Computed values

[DFT (PBEsol)] orthorhombic FeGe₂ (iron digermanide) [Fmmm], at 10 gigapascals: density of states within about 0.4 eV of the Fermi energy = 0.461 states/eV per atom, maximum local spin moment = 1.139 μ_B [experimental value: FeGe2 (I4/mcm) at ambient pressure: ordered moment = 1.2 μB (for Fe)]
[PET-OMat-S+D3(BJ) (machine-learned potential)] cubic TiSrLiH₆ [F4̄3m] (remark: without LO-TO splitting): maximum zone-center phonon frequency (no LO-TO splitting) = 1565 1/cm
[r2SCAN meta-GGA] monoclinic Ge₆SSe₃Te₂ [C2/m], at 4.5 gigapascals (remark: doubtful): shortest Te–X distance (X in the first shell) = 2.824 angstrom
[vdW-DF-cx] orthorhombic MoCrN₂ [Pmm2], -1% biaxial strain parallel to (001): density of states within about 0.2 eV of the Fermi energy = 0.606 states/eV per atom, average Fermi velocity = 3.604 10⁵ m/s, energy relative to the unstrained structure = 4.815 meV/atom, half-trace of the in-plane stress tensor (compression negative) = -8.610 GPa
[DFT (PBEsol)] hcp Ru [P63/mmc], +1.5% biaxial strain in the (0001) plane: volume per atom = 14 Å³/atom [experimental value: unstrained Ru (P63/mmc): volume = 13.57 Å³/atom (diffraction)]
[PBE+D3(BJ)] WS2 [P63/mmc], +2.4% biaxial strain in the (0001) plane: theoretical E_g = 0.8 eV [experimental value: unstrained WS2 (2H, P63/mmc): band gap = 1.35 eV]
[DFT (PBEsol)] LaNd3Zr4O14 [R-3m], -3% biaxial strain in the (11-20) plane: volume per atom = 13 Å³/atom
[PBE+rVV10L] Pb2ZrSnO6 [Amm2]: theoretical E_g = 2.4 eV
[MACE-MPA-0 (machine-learned potential)] monoclinic YCeCu₂Se₄ [C2/m]: lowest optical phonon frequency at Γ (imaginary shown as negative) = 65.65 1/cm
[r2SCAN meta-GGA] HfAg5Sn2 [Pmm2], +2% biaxial strain in the (100) plane: longest Hf–X distance (X = first-shell neighbor) = 3.375 angstrom, strain component in the direction normal to (100) = -1.821 %
[MACE-MPA-0 (machine-learned potential)] Zn2ZrSiO6 [R3]: volume per atom = 10 Å³/atom
[PET-OMAD-S (machine-learned potential)] Ni2Cu3 [C2/m], -4.5% biaxial strain in the (001) plane: volume per atom = 10 Å³/atom
[DFT-LDA] tetragonal ScYN₂ [P4/mmm]: lowest optical phonon frequency at Γ (imaginary shown as negative) = -153.2 1/cm
[DFT (PBE)] Fe3CoPt2 [P3m1]: magnetic moment = 1.7 Bohr magnetons per atom
[SevenNet-l3i5 (machine-learned potential)] tetragonal TiGe₃O₆ [P4/mmm]: formation energy from the elements = -1.5 eV atom⁻¹
[MACE-MPA-0+D3(BJ) (machine-learned potential)] Ba2ZrSnO6 [Fm-3m]: formation energy from the elements = -3.0 eV atom⁻¹